Compound	Space group	Case	Theory	Remark	Ionization energy [eV]	measured
(0001)-oriented alpha-quartz silicon(IV) oxide surface	P3221	7.3 Å thick film	HSE06@PBE	-	9.87	SiO2 (amorphous): ionisation energy 9.4 eV
tin(II) oxide	Pmn21	two-dimensional structure, layer number N = 1	HSEsol	-	6.09	SnO (P4/nmm): ionisation energy 4.65 eV (film, p-type, measured in air, photoelectron spectroscopy in air)
antimonyl bromide	-	two-dimensional structure	rSCAN	-	7.09	-
MgZn2Te3	Imm2	(100) surface, 8.7 Å film	PBEsol	-	5.42	-
(100)-oriented HInO2 surface	Pmn21	10.0 Å thick film	PBE	-	6.48	-
CaCd2As2	P-3m1	(11-20) surface, 4.5 Å film	PBE+D3	-	4.73	-
Ta2O5	Cmmm	(010) surface, 19.5 Å film	PBEsol	-	5.64	-
(11-20)-oriented Ga2AlSbAs2 surface	P3m1	4.1 Å thick film	LDA	-	5.32	-
(110)-oriented ScAlN2 surface	P4/mmm	8.7 Å thick film	LDA	-	3.85	-
(11-20)-oriented CdHgAsI surface	R3m	6.7 Å thick film	LDA	-	5.47	-
MoW2S6	-	neutral Mo vacancy defect in a sheet, 36 atoms per supercell	r2SCAN	-	5.86	-
(010)-oriented GeSiO4 surface	P21212	4.7 Å thick film	PBEsol	-	7.69	-
tungsten(IV) sulfide	P63/mmc	two-dimensional structure, 5-layer	PBE+D3(BJ)	-	5.07	WS2 (R3m): ionisation energy 5.74 eV (film, 1 layer)
(110)-oriented gallium monophosphide surface	-	13.5 Å thick film	PBEsol	-	5.30	ionisation energy 6.01 eV ((110) face)
Sb2SeTe2	R3m	two-dimensional structure, 2-layer	r2SCAN+D3(BJ)	doubtful	5.38	-
(010)-oriented alpha-bismuth sesquioxide surface	P21/c	12.1 Å thick film	PBEsol	-	5.08	-
hafnon (hafnium(IV) silicate)	-	(110) facet, 11.6 Å thick film	LDA	-	8.14	-
(10-10)-oriented 4H-carborundum surface	-	10.7 Å thick hydrogen-passivated film	HSE06@PBE	-	5.60	-
(001)-oriented monoclinic zirconium(IV) oxide surface	-	10.6 Å thick film	HSEsol	doubtful: the cells may differ in a second way, such as a distortion that only some of them made, so their differences needn't come from the stated change	8.23	-
zinc-blende GaAs	F-43m	(110) surface, 10.2 Å film	PBE	-	4.91	ionisation energy 5.47 eV ((110) face, 300 K, photoelectric threshold)
beta-gallium monoselenide	P63/mmc	two-dimensional structure, 3-layer	r2SCAN+D3(BJ)	-	5.57	GaSe (P-6m2): ionisation energy 5.4 eV (ultraviolet photoemission in ultrahigh vacuum)
YScInN3	-	(010) film, about 7 Å thick (on the ordered crystal's own axes)	PBE	-	3.89	-
(110)-oriented zinc-blende mercury(II) selenide surface	-	15.5 Å thick film	PBE	-	5.29	HgSe (F-43m): ionisation energy 5.8 eV (photoelectric threshold)
(11-20)-oriented Al2NP surface	R3m	5.2 Å thick film	LDA	-	5.32	-